MnCoNiSn in F$\bar{4}$3m, on the lattice of MnCoNiAl by DFT (PBEsol) -> net spin moment 1.06 μB per atom [expt.: unstrained MnCoNiSn (F-43m): saturation moment per atom 1.2 μB (5 K, magnetisation isotherm to 50 kOe)]
Cu2ZrP2 in P-3m1, +4.5% uniaxial strain along [0001] by PET-OMat-S (machine-learned potential) -> lowest ω$_{opt}$(Γ) (< 0 if imaginary) 104.8 cm⁻¹